DFT results

PBEsol gives monoclinic W2NbTa [P2/m] (+1% equibiaxial strain in (001)) a volume of 16.6 Å³/atom.
PET-MAD-S 1.6 (machine-learned potential) gives trigonal HgCd2SeTe2 [P3m1] (+0.75% equibiaxial strain in (0001)) a volume of 33.6 Å³/atom.
r2SCAN+D3(BJ) gives monoclinic zirconium trisulfide [P21/m] (remark: doubtful) a volume of 20.8 Å³/atom.
PBEsol predicts that rhombohedral Zn5S3Se2 [R3m] (under 1 GPa pressure) has a volume of 20.2 Å³/atom.
PET-OMat-S (machine-learned potential) gives trigonal Ga3PAsSb [P3m1] (-0.75% equibiaxial strain in (0001)) a volume of 24.5 Å³/atom.
PET-MAD-S 1.6 (machine-learned potential) gives hexagonal Al3Lu [P63/mmc] a volume of 18.4 Å³/atom.
PBE predicts that rhombohedral AlGaP2 [R3m] (+3.6% equibiaxial strain in (0001)) has a volume of 22.3 Å³/atom.
PBE predicts that tetragonal AlAuMn2 [P4/mmm] has a volume of 15.1 Å³/atom.
PBE gives rhombohedral SnTi2PbO6 [R32] a volume of 12.4 Å³/atom.
SevenNet-0 (machine-learned potential) gives rutile-type zirconia a volume of 13.3 Å³/atom. As measured, ZrO2 (P21/c) has a volume of 11.73 Å³/atom (298 K, diffraction).
PBE predicts that tetragonal Ru2CaGe2 [I4/mmm] has a volume of 18.4 Å³/atom.
PBEsol predicts that tetragonal CuPr2S4 [I4/mmm] (under 1 GPa pressure) has a volume of 19.9 Å³/atom.